## SnSi2C3 (P3m1)
GW (G0W0 from PBE) results
computed direct gap E_g,dir: 3.152 eV

## NbRu11 (R32)
PET-MAD-S 1.6 (machine-learned potential) results
Hill shear modulus: 126.0 GPa
Young's modulus E in the Hill approximation: 323.3 GPa
elastic stiffness constant C11: 415.7 GPa
elastic stiffness constant C12: 176.1 GPa
elastic stiffness constant C13: 139.3 GPa
elastic stiffness constant C33: 496.3 GPa

## GdFeGa2 (Cmmm)
DFT-PBE results
E_f: -0.41 eV/atom

## ordered W0.5Mo0.5S3 (P4/mmm), at a pressure of 4 GPa
DFT (LDA) results
remark: doubtful
D(E) averaged from about 0.2 eV below to about 0.2 eV above E_F: 0.613 states/eV per atom

## ordered YRe2Si0.5Ge0.5C (Amm2), +1.6% equibiaxial strain in (001)
DFT-PBE results
D(E) averaged from about 0.2 eV below to about 0.2 eV above E_F: 0.513 states/eV per atom
energy difference ΔE with respect to the unstrained lattice: 7.126 meV/atom
avg. in-plane stress (+ = tension): 4.659 GPa

## MgZnO2 (Cm)
SevenNet-0 (machine-learned potential) results
V/N: 12.3 A^3/atom

## marcasite FeS2 (Pnnm), -1.6% [001] uniaxial strain
PET-MAD-S 1.6+D3(BJ) (machine-learned potential) results
frequency of the lowest Γ-point optical mode (negative values denote imaginary frequencies): 203.1 cm⁻¹

## YIrC2 (Amm2)
PET-OMat-S (machine-learned potential) results
Hill shear modulus: 74.27 GPa
Young's modulus E in the Hill approximation: 194.5 GPa
polycrystalline Poisson's ratio ν (Hill average): 0.309
isotropic aggregate V_P: 5.376 km s⁻¹
polycrystalline transverse sound velocity: 2.825 km s⁻¹
elastic-constant Debye temperature T_D: 393.9 K

## ordered Zr0.25Ti0.75O2 (Cm), +0.8% equibiaxial strain in (100)
rigid-ion Morse (force field) results
energy difference ΔE with respect to the unstrained lattice: 1.285 meV/atom
avg. in-plane stress (+ = tension): 1.985 GPa

## wurtzite AlSb (P63mc)
DFT-PBEsol results
computed band gap: 0.96 eV
measured: AlSb (F-43m): band gap 1.6 eV (300 K)

## TiFeI6 (R3)
rVV10 results
remark: without LO-TO splitting
highest-frequency Γ mode without LO–TO splitting: 197 cm⁻¹

## MoSSe (Cm), at a pressure of 1 GPa
PBE+D3(BJ) results
unit cell dimension a: 25.20 Å
cell parameter along the b axis: 3.202 Å
lattice constant c: 5.541 Å
density ρ: 6.301 g/cc
average distance from each atom to its closest neighbor: 2.437 Å
shortest Se nearest-neighbour distance: 2.510 Å

## SrBiO2Cl (Cmcm)
DFT (LDA) results
density ρ: 6.491 g/cc
average distance from each atom to its closest neighbor: 2.428 Å
unit cell dimension a: 5.615 Å
cell parameter along the b axis: 12.00 Å
lattice constant c: 5.528 Å
⟨d_NN⟩ (Sr site, 4-fold coordination): 2.427 Å
measured: a = 5.711, b = 12.408, c = 5.589 Å (powder X-ray diffraction, on the paper's own axes)

## ZrNbN2 (Imma), +0.5% [100] uniaxial strain
DFT-r2SCAN results
V/N: 11.4 A^3/atom

## cubic CdIn2S4
DFT-PBE results
remark: doubtful
direction-averaged optical dielectric constant: 7.279
direction-averaged n(0): 2.698
measured: electronic permittivity 6.5, refractive index 2.55

## BiPO4 (Cmmm)
DFT-PBE results
E_f: -1.26 eV/atom
measured: BiPO4 (monoclinic, P21/c): formation enthalpy -1173 kJ/mol

## ordered SnSe0.5Te0.5 (R-3m), at a pressure of 6 GPa
DFT-PBEsol results
frequency of the lowest Γ-point optical mode (negative values denote imaginary frequencies): 83.71 cm⁻¹

## cubic ZnS, +0.8% equibiaxial strain in (001)
DFT-PBEsol results
computed direct gap E_g,dir: 2.018 eV
measured: unstrained ZnS (cubic, F-43m): band gap 3.68 eV (298 K)

## 1T-HfSe2 (P-3m1)
PET-MAD-S 1.6+D3(BJ) (machine-learned potential) results
elastic stiffness constant C44: 14.57 GPa

## BaPbHfZrO6 (Pmmm)
DFT-PBEsol results
V/N: 14.3 A^3/atom

## Li2NiH4 (I4/mmm), cell parameters taken from Li2PdH4
MACE-MPA-0+D3(BJ) (machine-learned potential) results
compression modulus: 20 GPa

## Ta3W2Ru5 (P2/m)
DFT-PBEsol results
D(E) averaged from about 0.2 eV below to about 0.2 eV above E_F: 0.624 states/eV per atom

## LaNaTi2O6 (P4/mmm)
r2SCAN+D3(BJ) results
computed direct gap E_g,dir: 2.636 eV

## Cd3ZnTe4 (P3m1)
rev-vdW-DF2 results
computed band gap: 0.43 eV

## SnPt2S2Te3Se, atomically thin sheet, -1.2% uniaxial strain along the shortest lattice vector
DFT-r2SCAN results
electron band mass: 0.95 m_0

## PbGeAs2 (R3m)
rev-vdW-DF2 results
V/N: 31.8 A^3/atom

## Zr2GeSiO8 (P-4m2), -1.5% biaxial strain in the (100) plane
DFT-PBEsol results
lattice constant c: 8.265 Å
density ρ: 2.348 g/cc
average distance from each atom to its closest neighbor: 1.721 Å
shortest Ge nearest-neighbour distance: 1.732 Å
d_max from Ge to its first coordination shell: 1.733 Å
out-of-plane strain ε_⊥ for the (100) orientation: 2.025 %

## YCd2Ge2 (P-3m1), cell parameters taken from YAl2Ge2
DFT (LDA) results
D(E) averaged from about 0.2 eV below to about 0.2 eV above E_F: 0.312 states/eV per atom

## zinc-blende ZnO
PBE+D3(BJ) results
polycrystalline Poisson's ratio ν (Hill average): 0.371
isotropic aggregate V_P: 5.776 km s⁻¹
polycrystalline transverse sound velocity: 2.617 km s⁻¹
elastic-constant Debye temperature T_D: 383.3 K
measured: ZnO (P63mc): Poisson's ratio 0.36 (polycrystal, 298 K), longitudinal speed of sound 6.33 km/s, transverse speed of sound 2.945 km/s (300 K); ZnO (wurtzite, P63mc): Debye temperature 415.8 K (single crystal, 293 K, from elastic constants, ultrasonic pulse)

## MgTe (Fm-3m), P3121 starting geometry
DFT (LDA) results
V/N: 25.5 A^3/atom
measured: MgTe (P63mc): volume 32.42 Å³/atom (diffraction)

## Li2CaMn3O8 (R-3m)
DFT-PBE results
net magnetic moment μ: 0.64 μ_B/atom

## CoNi3Si4 (Pm)
DFT-PBE results
density ρ: 5.957 g/cc
average distance from each atom to its closest neighbor: 2.280 Å
unit cell dimension a: 5.215 Å
cell parameter along the b axis: 3.245 Å
lattice constant c: 5.721 Å
interaxial angle β in the conventional cell: 90.16 deg